Crystal; Space group; System; Theory; Remark; Computed energy band gap [eV]; measured
YAgSe₂; P3̄m1; -; r2SCAN+D3(BJ)-ATM; -; 1.43; -
Zr₃FeN (110) surface; Cmcm; film thickness 6.2 Å; r²SCAN; -; 0.00; -
Ag₂F₅ (110) surface; C2/c; film thickness 9.6 Å; rev-vdW-DF2; -; 0.00; -
ordered Ge₀.₁₂₅Si₀.₈₇₅; C2/m; -; GFN1-xTB (tight binding); doubtful; 0.00; -
Sc₅Ag₄Zn (110) surface; P4/mmm; film thickness 7.2 Å; r2SCAN+D3(BJ); -; 0.00; -
W₂AlGe₃; Amm2; -; PBEsol; -; 0.00; -
Ag₂In; Cmcm; -; HSE06; -; 0.00; -
SrCaSn2Te4; P2/m; -; HSE06; -; 1.58; -
Nb₁₂Fe₂PdRu; Fm3̄; -; PBEsol; -; 0.00; -
Ga4SeS3; C2/m; sheet, 1 layer; r2SCAN+D3(BJ); -; 2.79; -
ScBr₂I; C2/m; -; HSE06+D3; -; 3.68; -
Hf2TaGe6; C222; (001) surface, 6.9 Å film; HSE03; -; 0.00; -
YCoSb₂ (101) surface; P4/nmm; film thickness 7.8 Å; HSE06; -; 0.00; -
Mg₂MnCdS₂Te₂; Cm; -; HSE06; -; 2.29; -
Pd₂ZrSi₂; I4/mmm; -; PBEsol; -; 0.00; -
ScAu₅ (101̄0) surface; P6̄2m; film thickness 17.3 Å; SG4; -; 0.00; -
Ca₃Ga₂P₄; C2/c; -; r2SCAN+D3(BJ); -; 1.30; -
Sr₂NiCuP₂; P6̄m2; -; LDA; -; 0.00; -
CsRbHCl; R3m; (11-20) surface, 9.1 Å film; HSE06; -; 3.51; -
Zr₄Zn₂ON; Amm2; -; PBEsol; -; 0.00; -
HfZr3O8; P422; -; HSE06; -; 5.54; -
Rb₂TeBr₄I₂; C2/m; -; MN15; -; 3.81; -
europium(II) iodide (001) surface; Pnma; film thickness 8.2 Å; HISS; -; 3.16; -
OsAl₂ (100) surface; I4/mmm; film thickness 9.5 Å; TASK; -; 0.00; -
HfZr₂AlC; Cmc2₁; -; HSE12s; -; 0.00; -
Ca6SO2Cl6; P-31m; -; GAM; -; 4.01; -
ordered Cd₀.₅Zn₀.₅S₀.₅Se₀.₅ (100) surface; Pmn2₁; film thickness 14.2 Å; HISS; -; 3.04; Cd0.5Zn0.5S0.5Se0.5 (wurtzite, P63mc): band gap = 2.43 eV (film, 300 K, optical transmission)
TiRhZn; Cmcm; -; rMS-RPBEl; -; 0.00; -
Al₂PN (010) surface; Cm; film thickness 5.2 Å; HSE06@PBE; -; 2.67; -
ZrPd5In4; P4/mmm; (110) surface, 7.1 Å film; HSE06; -; 0.00; -
Sc3CuZn3Si2; P-62m; (10-10) surface, 5.5 Å film; r²SCAN; -; 0.00; -
NbW₂Mo₄ (110) surface; Fmmm; film thickness 6.4 Å; HSE06; -; 0.00; -